Computed values

According to DFT (PBEsol), ordered Cd₀.₈Hg₀.₂Te [R3m] (+1.5% shear deformation between [11-20] and [0001]) has a calculated band gap of 0.19 eV. Experimentally, unstrained Cd0.8Hg0.2Te (alloy, F-43m) has a band gap of 1.05 eV (300 K, optical transmission).
According to hybrid DFT (HSE06), VWO₅ [Amm2] has a calculated band gap of 0.00 eV.
According to DFT-LDA, rutile (TiO₂) has a calculated band gap of 1.85 eV. When it is measured, the band gap is 3.03 eV (rutile, direct forbidden).
At the hybrid DFT (HSE06) level, AgAlSiTe4 [I-4] shows a calculated band gap of 1.93 eV.
According to DFT-LDA, 2H-TaS₂ (uniaxially strained by +1.5% along [11-20]) has a calculated band gap of 0.00 eV.
According to WC, LiYSe2 [I41/amd] has a calculated band gap of 1.48 eV.
At the DSH level, Mg₂CdZnO₄ [P-4m2] shows a calculated band gap of 4.31 eV.
According to rev-vdW-DF2, CaAg₂SiS₃Se [P1] has a calculated band gap of 0.35 eV.
According to vdW-DF-cx, Pt₂RhCu₅ [I4/mmm] has a calculated band gap of 0.00 eV.
At the HSE12s level, Mn2CoZn [P4mm] (at 10 GPa) shows a calculated band gap of 0.00 eV.
At the DFT (r2SCAN) level, SrLaGa₄ [I-4m2] (constrained to the SrLaSi₄ lattice) shows a calculated band gap of 0.00 eV.
According to PBEsol0+SOC, RbCdInBr₆ [P312] has a calculated band gap of 4.33 eV.